First-principles data

InGaAlAsSb2 [C222]; DFT-PBEsol; volume per atom 22.8 Å^3/atom
β′-MgAg; EAM (force field); volume per atom 19.7 Å^3/atom [expt.: volume 16.85 Å³/atom (diffraction)]
antimonselite (antimony selenide); SevenNet-0+D3(BJ) (machine-learned potential); volume per atom 26.1 Å^3/atom [expt.: volume 26.92 Å³/atom (diffraction)]
rock-salt MgS [Fm-3m]; r²SCAN+D3(BJ)-ATM; volume per atom 17.4 Å^3/atom [expt.: volume 17.61 Å³/atom (diffraction)]
TiNb2CN2 [P-3m1]; DFT-PBE; volume per atom 10.6 Å^3/atom
Mg3Zn2O5 (magnesium zinc oxide) [Immm]; DFT (LDA); volume per atom 9.3 Å^3/atom
Na4IrO4 [I4/m]; DFT-PBEsol; volume per atom 13.1 Å^3/atom
K4Na4AsPCl2 [Pm]; WC; volume per atom 28.7 Å^3/atom
ScInSe3 (scandium indium selenide) [P3m1]; PBE+D3(BJ); volume per atom 26.1 Å^3/atom
Cd2SnO4 [Pbam]; DFT-PBEsol; volume per atom 12.7 Å^3/atom [expt.: volume 12.51 Å³/atom (diffraction)]
CSi3 [P3m1]; PET-OMat-S (machine-learned potential); volume per atom 14.8 Å^3/atom
TaNbFe4Al2 [R-3m]; MACE-MPA-0 (machine-learned potential); volume per atom 13.0 Å^3/atom
Sn2GeSi3N8 [Pm]; PET-MAD-S 1.6+D3(BJ) (machine-learned potential); volume per atom 12.3 Å^3/atom
NiAsO3 [R3m]; DFT (LDA); volume per atom 10.7 Å^3/atom
In2PSb [P3m1]; PET-OMat-S+D3(BJ) (machine-learned potential); volume per atom 30.2 Å^3/atom
HfTaV4 [R-3m]; PW91; volume per atom 15.8 Å^3/atom
Ga2AlAsSb2 [Imm2]; revPBE; volume per atom 28.9 Å^3/atom
Nb3Sb [Pm-3n]; AM05; volume per atom 17.9 Å^3/atom [expt.: volume 18.19 Å³/atom (diffraction)]
Ge2BiSbTe5 [Cm]; DFT-PBE; volume per atom 33.2 Å^3/atom
tantalum tetratelluride (TaTe4) [P4/mcc]; PET-OMAD-S (machine-learned potential); volume per atom 28.8 Å^3/atom [expt.: TaTe4 (P4cc): volume 28.89 Å³/atom (diffraction)]
ReMo2O9 (rhenium molybdenum oxide) [P-3m1]; DFT (LDA); volume per atom 13.3 Å^3/atom
In2PAs [R-3m]; DFT (r2SCAN); volume per atom 21.9 Å^3/atom
Fe3InC [Pm-3m]; DFT-PBEsol; volume per atom 11.1 Å^3/atom
Al3GaO6 (aluminum gallium oxide) [R-3]; MACE-MPA-0 (machine-learned potential); volume per atom 9.5 Å^3/atom
intermetallic W12TaMo [P-1]; GFN1-xTB (tight binding); volume per atom 16.8 Å^3/atom
LiSrN (lithium strontium nitride) [P42/mmc]; PET-OMat-S (machine-learned potential); volume per atom 18.4 Å^3/atom
Zn4Se2TeS [I-42m]; DFT (r2SCAN); volume per atom 23.2 Å^3/atom
AgBiBa6N2 (silver bismuth barium nitride) [P-6m2]; DFT-PBEsol; volume per atom 32.4 Å^3/atom
AlB2-type zirconium diboride; DFT (r2SCAN); volume per atom 10.3 Å^3/atom [expt.: volume 10.18 Å³/atom (diffraction)]
In6P3SbAs2 [P31m]; PET-OMAD-S+D3(BJ) (machine-learned potential); volume per atom 26.9 Å^3/atom
Sr2CoNiO5 (strontium cobalt nickel oxide) [P4/mmm]; DFT-PBE; volume per atom 12.5 Å^3/atom
intermetallic AlCu [R-3m]; MACE-MPA-0 (machine-learned potential); volume per atom 13.7 Å^3/atom [expt.: AlCu (C2/m): volume 14.03 Å³/atom (diffraction)]